First-principles data

At the PBE+D3(BJ) level, 2H-tungsten diselenide (+3% biaxial strain parallel to (0001)) (remark: doubtful) shows a relative permittivity εr (electronic contribution, averaged over directions) of 13.46.
At the PBE level, aluminum arsenide shows a relative permittivity εr (electronic contribution, averaged over directions) of 9.592, a long-wavelength index of refraction (isotropic average) of 3.097 and a Δn (ne − no) of 0.000. As measured, AlAs (F-43m) has an electronic permittivity of 8.16 and a refractive index of 3.1 (approximate).
According to PBEsol, Sr4As2O in No. 139 (remark: doubtful) has a relative permittivity εr (electronic contribution, averaged over directions) of 8.636.
According to PBE+D3(BJ), aluminium chloride in No. 221 has a relative permittivity εr (electronic contribution, averaged over directions) of 3.515.
According to PBE, YIn2N3 in P-3m1 (remark: doubtful) has a relative permittivity εr (electronic contribution, averaged over directions) of 10.00 and a long-wavelength index of refraction (isotropic average) of 3.163.
According to PBE, rutile germania in No. 136 (remark: doubtful) has a relative permittivity εr (electronic contribution, averaged over directions) of 4.564 and a long-wavelength index of refraction (isotropic average) of 2.136. As measured, it has an electronic permittivity of 4.1 (in the basal plane) and a refractive index of 2.016 (crystalline, 6-coordinated Ge, at 589 nm, mean over crystal directions if anisotropic).
According to LDA, aluminum monoxycarbide in No. 187 (at p = 6 GPa) has a relative permittivity εr (electronic contribution, averaged over directions) of 5.189, a long-wavelength index of refraction (isotropic average) of 2.278 and a lowest ω_opt(Γ) (< 0 if imaginary) of 319.6 cm^-1. Measurements on Al2CO (hexagonal, P63mc) at ambient pressure find a refractive index of 2.16 (at 589 nm, along c).
According to PBEsol, ScAlN2 in P3m1 has a relative permittivity εr (electronic contribution, averaged over directions) of 5.945.
At the PBE level, ytterbium monoselenide in No. 225 (constrained to the YbS lattice) shows a relative permittivity εr (electronic contribution, averaged over directions) of 6.358, a long-wavelength index of refraction (isotropic average) of 2.522 and a Δn (ne − no) of 0.000.
According to PBE, h-scandium nitride (remark: doubtful) has a relative permittivity εr (electronic contribution, averaged over directions) of 8.083 and a long-wavelength index of refraction (isotropic average) of 2.843. As measured, ScN (Fm-3m) has an electronic permittivity of 8.3 (film, spectroscopic ellipsometry) and a refractive index of 2.46.
According to PBE+D3(BJ), Au2WS4 in No. 111 (-1.5% axial strain in the [110] direction) (remark: doubtful) has a relative permittivity εr (electronic contribution, averaged over directions) of 7.261 and a long-wavelength index of refraction (isotropic average) of 2.695.
At the r²SCAN level, rubidium auride in No. 221 (+2.25% (001) biaxial strain, out-of-plane dimension fixed) shows a relative permittivity εr (electronic contribution, averaged over directions) of 4.768.
At the PBEsol level, pyrochlore lutetium hafnate shows a relative permittivity εr (electronic contribution, averaged over directions) of 4.714, a long-wavelength index of refraction (isotropic average) of 2.171 and a Δn (ne − no) of 0.000.
At the PBE level, ordered Hf0.5Zr0.5O2 in No. 115 (+1.6% biaxial strain parallel to (001)) shows a relative permittivity εr (electronic contribution, averaged over directions) of 5.286, a long-wavelength index of refraction (isotropic average) of 2.299 and a Δn (ne − no) of -0.174.
According to LDA, SrTiO3 in Amm2 has a relative permittivity εr (electronic contribution, averaged over directions) of 6.247 and a long-wavelength index of refraction (isotropic average) of 2.499. Experimentally, SrTiO3 (cubic, Pm-3m) has a refractive index of 2.41 (mean index). Experimentally, SrTiO3 (perovskite, Pm-3m) has an electronic permittivity of 5.2.
At the LDA level, hexagonal zinc sulphide shows a relative permittivity εr (electronic contribution, averaged over directions) of 6.124, a long-wavelength index of refraction (isotropic average) of 2.475 and a Δn (ne − no) of 0.025. When ZnS (ZnS type) is measured, the electronic permittivity is 5.07. When ZnS (wurtzite, P63mc) is measured, the size of the birefringence is 0.004 (single crystal, at 1400 nm). When ZnS (β, F-43m) is measured, the refractive index is 2.4.
According to PBEsol, In2GaAlO6 in P-6m2 has a relative permittivity εr (electronic contribution, averaged over directions) of 4.390.
According to PBEsol, half-Heusler TiPtSn (+3% biaxial strain parallel to (001)) (remark: doubtful) has a relative permittivity εr (electronic contribution, averaged over directions) of 20.96 and a long-wavelength index of refraction (isotropic average) of 4.578.
According to PBE+D3(BJ), ordered WSe0.5Te1.5 in No. 156 (remark: doubtful) has a relative permittivity εr (electronic contribution, averaged over directions) of 16.07 and a long-wavelength index of refraction (isotropic average) of 4.009.
At the r²SCAN+D3(BJ) level, Janus SnSSe in No. 156 shows a relative permittivity εr (electronic contribution, averaged over directions) of 8.862.
At the PBE+D3(BJ) level, ZrSSe in No. 156 (remark: doubtful) shows a relative permittivity εr (electronic contribution, averaged over directions) of 12.82.
At the PBEsol level, YSc2InN4 in No. 119 (remark: doubtful) shows a relative permittivity εr (electronic contribution, averaged over directions) of 10.67 and a long-wavelength index of refraction (isotropic average) of 3.267.
According to PBE, BiSbSe3 in No. 9 (remark: doubtful) has a relative permittivity εr (electronic contribution, averaged over directions) of 13.86 and a long-wavelength index of refraction (isotropic average) of 3.723.
According to LDA, tetragonal BTO (+1.5% (001) biaxial strain, out-of-plane dimension fixed) has a relative permittivity εr (electronic contribution, averaged over directions) of 6.273, a long-wavelength index of refraction (isotropic average) of 2.505 and a Δn (ne − no) of -0.139. Experimentally, unstrained BaTiO3 (P4mm) has an electronic permittivity of 5.76 (square of refractive index), a refractive index of 2.365 (at 546 nm) and a size of the birefringence of 0.097 (single crystal, at 450 nm).